First-principles data

[r²SCAN] MgNi in P4/mmm: mean atomic volume = 13.7 A^3/atom
[r²SCAN] AlSc3La4O12 in P21/c: mean atomic volume = 12.8 A^3/atom
[r²SCAN] chalcopyrite-type CuPN2: mean atomic volume = 9.6 A^3/atom
[r2SCAN+U] Ti3O5 in Cc: mean atomic volume = 10.9 A^3/atom; vs experimental value: Ti3O5 (Cmcm): volume 10.77 Å³/atom (diffraction)
[r2SCANh] Bi2CaO4 in C2/c: mean atomic volume = 17.6 A^3/atom
[r²SCAN] Ra2Sr2HgSi in P21/m: mean atomic volume = 40.5 A^3/atom
[r²SCAN] MgSb2Se2S2 in Pnma: mean atomic volume = 25.6 A^3/atom
[r2SCAN+rVV10] cesium hexabromotantalate(V) (CsTaBr6) in R-3: mean atomic volume = 32.8 A^3/atom
[r²SCAN] CdCsIBr2 in P4/mmm: mean atomic volume = 36.9 A^3/atom
[r²SCAN] Na2MgNb4O8 in P2/m: mean atomic volume = 11.0 A^3/atom
[r2SCAN+rVV10] TaAgRbCsTe4 in P-1: mean atomic volume = 38.4 A^3/atom
[r²SCAN] Na2Sr5LaPt2 in C2, no spin: mean atomic volume = 42.8 A^3/atom
[r²SCAN] Mg2TaN3 in Cmc21: mean atomic volume = 13.2 A^3/atom
[r2SCAN+U] nickel tantalate (NiTa2O6) in P321: mean atomic volume = 11.2 A^3/atom; vs experimental value: NiTa2O6 (P42/mnm): volume 11.33 Å³/atom (diffraction)
[PBEsol] sodium magnesium orthophosphate (NaMgPO4) in P63: mean atomic volume = 13.1 A^3/atom; vs experimental value: NaMgPO4 (P212121): volume 10.93 Å³/atom (293 K, diffraction)
[r²SCAN] L10 PtCo in P4/mmm: mean atomic volume = 13.4 A^3/atom; vs experimental value: volume 13.34 Å³/atom (diffraction)
[optB86b-vdW] HfSBr in R3m: mean atomic volume = 23.1 A^3/atom
[PBEsol] Pa3ThC4 in Cmmm: mean atomic volume = 16.5 A^3/atom
[r²SCAN] K6MgCl8 in Cmce: mean atomic volume = 29.7 A^3/atom
[r²SCAN] Be8Si3 in Ibam: mean atomic volume = 9.9 A^3/atom
[r2SCAN+U] Ba8Sr2Mg2Ga2OsTa2W3O30 in Immm: mean atomic volume = 13.1 A^3/atom
[r2SCAN+U] HfMnRbF7 in Cmcm: mean atomic volume = 15.1 A^3/atom
[r²SCAN] half-Heusler AlLiSi: mean atomic volume = 17.3 A^3/atom; vs experimental value: volume 17.38 Å³/atom (diffraction)
[r²SCAN] BiPbBa2O6 in C2/m: mean atomic volume = 16.2 A^3/atom